DFT results

Formula; Space group; Case; lab value; Functional; Remark; Result
Sn2PbSi; C2/m, monoclinic; -; -; MACE-MPA-0 (machine-learned potential); -; "Hill-averaged shear modulus GH 9.20 GPa; Young's modulus (Voigt–Reuss–Hill average) 25.51 GPa; frequency of the highest optical mode at Γ in the computed cell 290.9 1/cm; Poisson's ratio from the Hill-averaged bulk and shear moduli 0.386; polycrystalline P-wave velocity 2.868 km/s; polycrystalline shear wave velocity 1.235 km/s"
RbCdGaBr6; P312, trigonal; on the lattice of RbCdInBr6; -; r2SCAN; -; low-frequency dielectric constant 8.1
bismuth(III) phosphate; Cmcm, orthorhombic; -; BiPO4 (P21/c): optical gap = 3.8 eV (from a Tauc plot for an indirect gap, at an unstated temperature, by diffuse reflectance, on a powder); DD-RSH-CAM; -; calculated band gap 6.48 eV
thiophosphoryl trifluoride; Pmn21, orthorhombic; at 0.5 GPa; -; r²SCAN+D3(BJ); doubtful: two programs disagree under rVV10; V/N 17.4 Å³ per atom
RuRhInSn; F-43m, cubic; -; -; LDA; -; "electronic DOS in a window of about ±0.2 eV centered on the Fermi energy 0.563 states/eV per atom; average vF 3.512 10⁵ m/s"
MnPd2O6; P-31m, trigonal; -; -; PBEsol+DMFT; -; "highest long-lived on-site d-electron moment in the paramagnetic (PM) phase 2.940 Bohr magnetons; instantaneous d-shell moment (maximum over sites) 3.137 Bohr magnetons"
Cd2HgSeTeS; C2, monoclinic; -; -; r²SCAN+D3(BJ); -; enthalpy of formation -0.53 eV per atom
MgAu4Sn; F-43m, cubic; -; -; LDA; -; "Poisson's ratio from the Hill-averaged bulk and shear moduli 0.389; polycrystalline P-wave velocity 3.632 km/s; polycrystalline shear wave velocity 1.550 km/s; Debye temperature from elastic wave velocities 195.3 K"